Computed values

compound  symmetry  case  method  remark  result  observed
Ti6Nb17WO36  P1  -  r²SCAN+U  the magnetic order is undecided  net magnetic moment 0.0 μB/atom  -
ZnGaAlO4  #91  -  r2SCAN  -  formation energy -2.5 eV/atom  -
potassium aluminum molybdate (KAlMo2O8)  #164  -  r²SCAN+rVV10  -  volume 15 Å³/atom  -
neodymium oxyselenide (Nd2O2Se)  #164  -  r2SCAN  -  mean electron effective mass 0.63 m_e  -
Hg8Zn7CrO16  #166  -  r²SCANh  the magnetic order is undecided  largest atomic moment 2.48 μB; magnetisation 0.00 T; lead of parallel spins over the best other order 6 meV per magnetic atom  -
ScGeSe  #129  -  r²SCAN+rVV10  -  formation energy -1.2 eV/atom  -
SmHO  #216  -  HSE06  4f levels left out  computed band gap 4.7 eV  -
Mg2C  Fm-3m  -  r²SCANh  -  computed band gap 1.6 eV  -
Mn3GeC  #221  -  r2SCAN  -  bulk modulus 100 GPa  -
Bi4Ge3O12  I-43d  neutral O vacancy, O-rich  r2SCAN  -  formation energy 3.5 eV  -
Dy3MoO7  C2221  -  r2SCAN  4f moments left out; the magnetic order is undecided  net magnetic moment 0.1 μB/atom  -
OsSe2  Pa-3  (100) surface  PET-MAD  -  adsorption energy of whole CH4 by a learned potential, which relaxed the structures -0.35 eV  -
AgCdGaTe3  #122  (110) facet  r²SCAN+rVV10  -  ionization energy 5.4 eV  -
YScS2  #166  (10-14) facet  r2SCAN  -  work function 2.5 eV  -
Hf3Cu4Si2  #189  (11-21) facet  PBEsol  -  surface energy 2.2 J/m2  -
Ca2Hf7O16  #148  -  r2SCAN  -  density 8.67 g/cm³; energy above competing phases 4 meV/atom; cohesive energy 7.53 eV/atom  density = 8.346 g/cm³ (powder)
In7AlAs8  #216  (110) facet  r²SCAN+rVV10  -  semilocal electron affinity 4.57 eV; semilocal ionisation energy 5.14 eV  -
rhombohedral antimony telluride  #166  -  r²SCAN+rVV10  -  density 6.33 g/cm³; energy above competing phases -36 meV/atom; cohesive energy 2.75 eV/atom  density = 6.5 g/cm³ (rhombohedral), cohesive energy = 2.53 eV per atom (heats of formation)
Nb10Ge7  P-31m  -  r2SCAN  -  volume 17 Å³/atom  -
trinickel boride (Ni3B)  #62  (301) facet, NSP calculation  PBEsol  -  surface energy 2.9 J/m2  -
WZ gallium arsenide  -  (10-10) facet  r²SCAN+rVV10  -  ionization energy 5.1 eV  GaAs (F-43m): ionisation energy = 5.56 eV
TlLaP2S6  #14  -  an estimate of Ce³⁺'s light (PBEsol ΔSCF and a learned potential's force constants, scaled to measurement)  -  estimated energy of Ce³⁺'s 5d-4f emission 3.28 eV  -
Ba4Ag4Ge2Te9  Pbam  (101) surface  r2SCAN  -  surface energy 0.4 J/m2  -
BiScO4  I41md  -  r2SCAN  -  formation energy -2.1 eV/atom  -
MoOF3  Cmcm  -  HSE06+D3  -  computed band gap 0.9 eV  -
FeAl15Sb12As4  #160  -  HSE06  -  computed band gap 0.9 eV  -
Ba2Lu2O5  #55  -  r2SCAN  -  density 7.59 g/cm³; energy above competing phases 30 meV/atom; cohesive energy 6.37 eV/atom  -
Hf2MnSi2  #127  -  r2SCAN  -  mean energy of a set of vacancies 2.48 eV  -
α-zirconium tungstate  -  -  r²SCAN+rVV10, averaged at 300 K  -  mean hole mass 7.14 mₑ  -
V2Rh5Si  #55  -  r2SCAN  -  volume 13 Å³/atom  -
Au8CrO4(AsO4)7  #5  -  r2SCAN  -  computed band gap 1.2 eV  -
Bi6O8S  #148  -  HSE06  -  computed band gap 3.0 eV  -